First-principles data

At the rev-vdW-DF2 level, Zr3Se5Te [R3] (-3% equibiaxial strain in (0001)) shows a volume of 24.9 A^3/atom.
According to SCAN, ordered Mg0.25Cd0.75Se0.75Te0.25 [Pmm2] has a volume of 23.6 A^3/atom.
At the PET-OMat-S (machine-learned potential) level, YBiO4 [I41/amd] (-2.4% equibiaxial strain in (001)) shows a volume of 15.6 A^3/atom.
According to rVV10, samarium disulfide [Pbcm] has a volume of 23.3 A^3/atom.
According to HSE, Ca8Bi3SbO2 [Amm2] has a volume of 26.4 A^3/atom.
According to LDA, iridium(IV) oxide [Pa-3] has a volume of 9.4 A^3/atom. As measured, IrO2 (P42/mnm) has a volume of 10.68 Å³/atom (diffraction).
At the HISS level, TiInF6 [R-3m] shows a volume of 12.5 A^3/atom.
According to r²SCAN, CrCdO6I [P-31c] (spins alternating (0001) planes) has a volume of 12.1 A^3/atom.
At the HSE level, NbPt2Co [P4/mmm] shows a volume of 14.2 A^3/atom.
At the HSE level, CaInSn [P63/mmc] shows a volume of 27.0 A^3/atom.
At the r2SCAN+rVV10 level, PtSeTe [C2/m] shows a volume of 23.3 A^3/atom.
According to CHGNet 0.3.0 (machine-learned potential), Cu2NiSn [P4/mmm] has a volume of 13.8 A^3/atom. As measured, Cu2NiSn (Fm-3m) has a volume of 13.26 Å³/atom (diffraction).
At the PET-MAD-S 1.6 (machine-learned potential) level, YPd [Cmcm] shows a volume of 22.4 A^3/atom.
At the r²SCAN level, rock-salt mercury(II) telluride (1 GPa) shows a volume of 27.8 A^3/atom. Experiment gives HgTe (F-43m) at ambient pressure a volume of 34.01 Å³/atom (diffraction).
According to rev-vdW-DF2, CuSn3O4 [P4mm] has a volume of 16.7 A^3/atom.
According to r²SCAN, PbCdSe2 [P63mc] has a volume of 30.5 A^3/atom.
At the GGA-PBEsol level, ordered Cd0.2Mg0.8S0.4Se0.6 [Imm2] shows a volume of 25.1 A^3/atom.
According to MS-PBEl, Ba2TaTiO6 [P4/mmm] has a volume of 13.5 A^3/atom.
According to r²SCAN, SnHg2Cd3Se6 [C2] has a volume of 23.8 A^3/atom.
At the GGA-PBEsol level, Cu2ZnHfSe3Te [Cm] shows a volume of 22.1 A^3/atom.
According to rVV10, rhombohedral indium(II) selenide has a volume of 30.6 A^3/atom.
At the PET-OMAD-S (machine-learned potential) level, ZrCoGe [Pnma] (uniaxial strain ε = -2% along [010]) shows a volume of 14.9 A^3/atom.
According to PET-MAD-S 1.6 (machine-learned potential), Sn3S [Pmm2] has a volume of 27.3 A^3/atom.
At the MACE-MPA-0 (machine-learned potential) level, ordered Fe2In0.5Ga0.5N [P-6m2] shows a volume of 11.3 A^3/atom.
At the r²SCAN level, TaPt2Pd [Pmmn] (-1.6% biaxial strain in the (001) plane) shows a volume of 15.2 A^3/atom.
According to GGA-PBEsol, rock-salt cadmium(II) telluride (+0.75% equibiaxial strain in (110)) has a volume of 27.3 A^3/atom. In experiments on unstrained CdTe (F-43m), the volume is 34.01 Å³/atom (diffraction).
According to GGA-PBEsol, CaLaPTe [R3m] has a volume of 28.9 A^3/atom.
At the r²SCAN level, Sr2ZrPdO6 [Fm-3m] shows a volume of 13.1 A^3/atom.
According to SevenNet-0 (machine-learned potential), ordered MgS0.125Se0.875 [P3m1] has a volume of 26.5 A^3/atom.
According to r²SCAN, Cr5B3 [I4/mcm] (at 6 GPa) has a volume of 8.9 A^3/atom. Experiment gives Cr5B3 (I4/mcm) at ambient pressure a volume of 9.18 Å³/atom (diffraction).
According to GGA-PBEsol, HgGeS [Cmcm] has a volume of 23.9 A^3/atom.
At the BEEF-vdW level, C8H9N3O2S2 [P-1] shows a volume of 11.3 A^3/atom. In experiments on C8H9N3O2S2 (P-1), the volume is 10.53 Å³/atom (293 K, diffraction).